Simulation summary

crystal; symmetry; system; functional; result; experiment
hexagonal Sc₃CoAl₃Ge₂; P6̄2m, no. 189; -; DFT (LDA); density of electronic states g(E) within roughly 0.2 eV on either side of the Fermi level 0.341 states/eV per atom; -
PbSe2; Fm-3m; -; DFT (r2SCAN); "density of electronic states g(E) within roughly 0.2 eV on either side of the Fermi level 1.368 states/eV per atom; mean Fermi velocity ⟨vF⟩ 3.741 10⁵ m/s"; -
orthorhombic Co₂AuAl₄; Imm2, no. 44; -; r2SCAN+rVV10; density of electronic states g(E) within roughly 0.2 eV on either side of the Fermi level 0.452 states/eV per atom; -
tetragonal TaMoCo₅Pt; P4/mmm, no. 123; with the lattice vectors of TaMoCo₅Ni; DFT (PBEsol); "density of electronic states g(E) within roughly 0.2 eV on either side of the Fermi level 0.749 states/eV per atom; spin polarisation of the electronic states near the Fermi level -1.53 %; maximum spin magnetic moment on a single atom 0.282 μB"; -
orthorhombic NiPtSi₂; Pmn2₁, no. 31; -; BEEF-vdW; density of electronic states g(E) within roughly 0.2 eV on either side of the Fermi level 0.276 states/eV per atom; -
tetragonal V₃Ag₂; I4/mmm, no. 139; with the lattice vectors of Ti₃Ag₂; DFT (PBEsol); "density of electronic states g(E) within roughly 0.2 eV on either side of the Fermi level 0.962 states/eV per atom; polycrystalline shear modulus in the Voigt-Reuss-Hill approximation 33.73 GPa; Young's modulus E in the Hill approximation 87.20 GPa; elastic stiffness c11 133.3 GPa; elastic stiffness c12 43.61 GPa; elastic stiffness c13 54.79 GPa"; -
trigonal Ir₂AgCuAl₆; P3m1, no. 156; with the lattice vectors of Ni₂AgCuAl₆; rMS-RPBEl; density of electronic states g(E) within roughly 0.2 eV on either side of the Fermi level 0.249 states/eV per atom; -
AgZn5; F-43m; -; DFT (PBEsol); density of electronic states g(E) within roughly 0.2 eV on either side of the Fermi level 0.295 states/eV per atom; -
tetragonal ZrRh₆Al; P4/mmm, no. 123; (001) in-plane biaxial strain of +2%; DFT (PBEsol); "density of electronic states g(E) within roughly 0.2 eV on either side of the Fermi level 0.805 states/eV per atom; E_strain 9.619 meV atom⁻¹; mean biaxial stress (tension positive) 5.389 GPa"; -
tetragonal Ti₃Cu₄; I4/mmm, no. 139; -; AM05; "density of electronic states g(E) within roughly 0.2 eV on either side of the Fermi level 0.562 states/eV per atom; spin polarisation of the electronic states near the Fermi level -0.17 %; maximum spin magnetic moment on a single atom 0.224 μB"; ordered moment 0.17 μB (single crystal, for Ti, 5 K, single-crystal neutron diffraction)
orthorhombic Ca₂LaPt₂PdGe₃; Amm2, no. 38; with the lattice vectors of Ca₂LaPt₂PdSn₃; hybrid DFT (HSE06); density of electronic states g(E) within roughly 0.2 eV on either side of the Fermi level 0.430 states/eV per atom; -
MnAu6Ag2; C2/m; -2.4% biaxial strain in the (100) plane; DFT (PBEsol); "density of electronic states g(E) within roughly 0.2 eV on either side of the Fermi level 0.295 states/eV per atom; maximum spin magnetic moment on a single atom 4.039 μB; mean biaxial stress (tension positive) -3.795 GPa"; -